Computed values

| crystal | symmetry | system | functional | average volume per atom [Å^3/atom] | measured |
|---|---|---|---|---|---|
| Na2Sn3 | Fdd2 | - | r2SCAN | 29.1 | - |
| Ca2Pd2Bi | P4/mbm, No. 127 | - | r2SCAN | 23.1 | - |
| MgTi2O5 | C2/c | - | r2SCAN | 10.5 | MgTi2O5 (Cmcm): volume 11.37 Å³/atom (diffraction) |
| RhSbAs | P21, No. 4 | NM calculation | r2SCAN | 19.8 | - |
| PbInIO6 | P312 | - | r2SCAN | 15.0 | - |
| Bi3OTe3 | P63/m, No. 176 | - | r2SCAN+rVV10 | 32.5 | - |
| ordered Hg0.25Zn0.75Se | Pmn21, No. 31 | - | r2SCAN+rVV10 | 23.9 | - |
| K2SnO3 | Cmc21 | no spin | r2SCAN+rVV10 | 17.2 | K2SnO3 (Pnma): volume 17.66 Å³/atom (diffraction) |
| CaCN2 | R-3m, No. 166 | - | r2SCAN | 14.6 | volume 14.54 Å³/atom (diffraction) |
| La3GaSe6 | Cmc21, No. 36 | - | r2SCAN | 29.7 | - |
| calcium-ferrite-type CaCo2O4 | - | - | r2SCAN+rVV10 | 9.2 | - |
| KCu2Mg2V3O12 | C2/c, No. 15 | - | r2SCAN+U | 12.3 | volume 12.31 Å³/atom (diffraction) |
| DyMgAl | P-62m, No. 189 | - | r2SCAN | 23.5 | - |
| LaRhAuGe2 | P4/nmm, No. 129 | NM calculation | r2SCAN | 19.8 | - |
| LaAuO2 | R-3m, No. 166 | - | r2SCAN | 19.4 | - |
| Mg3SeS2 | P-3m1, No. 164 | - | r2SCAN+rVV10 | 18.4 | - |
| HgBeS2 | I-42d, No. 122 | - | HSE06 | 19.1 | - |
| Sc6MgIr5 | Immm | - | r2SCAN | 17.1 | - |
| Cu2CdSiSe2S2 | C2, No. 5 | - | HSE06 | 21.0 | - |
| AlSb | - | - | r2SCAN | 29.5 | volume 28.86 Å³/atom (diffraction) |
| TlPO4 | Cmcm | - | r2SCAN+rVV10 | 12.9 | volume 12.73 Å³/atom (diffraction) |
| Ag2HgSiO4 | Fmm2, No. 42 | - | r2SCAN | 14.4 | - |
| CaBi3O6 | R-3, No. 148 | - | r2SCAN+rVV10 | 15.8 | - |
| Nb3Se2 | I4/mmm, No. 139 | - | optB86b-vdW | 19.5 | - |